Calculations on Co1 Mn1 Ni6 (space group Pmm2) with MACE-MPA-0 (machine-learned potential) yield an average volume per atom of 11.2 Å^3/atom.
With GFN1-xTB (tight binding), we obtain for ordered AlAs0.5P0.5 (space group R3m) an average volume per atom of 21.5 Å^3/atom.
With MACE-MPA-0 (machine-learned potential), we obtain for Ta3AlC2 MAX phase (+3.6% isotropic strain within the (0001) plane) an average volume per atom of 13.7 Å^3/atom. When unstrained Ta3AlC2 (P63/mmc) is measured, the volume is 13.18 Å³/atom (293 K, diffraction).
With DFT (r2SCAN), we obtain for Co1 Nb1 Ru1 (space group Imma) (+2% isotropic strain within the (100) plane) an average volume per atom of 14.2 Å^3/atom.
Calculations on 4H-Ag (space group P63/mmc) (initialized in the P63/mmc phase) with PET-OMAD-S (machine-learned potential) yield an average volume per atom of 16.6 Å^3/atom. Experimentally, it has a volume of 18.04 Å³/atom (diffraction).
With EAM (force field), we obtain for Ti2MoAl (space group Fm-3m) an average volume per atom of 17.5 Å^3/atom.
Calculations on Hf2 O6 Sn1 (space group I4/mmm) (P = 4 GPa) with CHGNet 0.3.0 (machine-learned potential) yield an average volume per atom of 10.8 Å^3/atom.
Calculations on L11 PtCu (space group R-3m) with PET-MAD-S 1.6 (machine-learned potential) yield an average volume per atom of 13.6 Å^3/atom.
With DFT-PBE, we obtain for Ba1 Hf1 O6 Sr1 Ti1 (space group Cm) an average volume per atom of 13.5 Å^3/atom.
With PET-OMat-S+D3(BJ) (machine-learned potential), we obtain for Te-I (ε_[1-100] = -4.5%, uniaxial) an average volume per atom of 32.5 Å^3/atom. In experiments on unstrained Te (P3121), the volume is 33.94 Å³/atom (diffraction).
Calculations on O3 Ru1 Ti1 (space group R3c) (P = 5 GPa) with DFT-PBEsol yield an average volume per atom of 9.8 Å^3/atom.
With PET-MAD-S 1.6 (machine-learned potential), we obtain for Nb1 P1 (space group P-6m2) an average volume per atom of 16.0 Å^3/atom.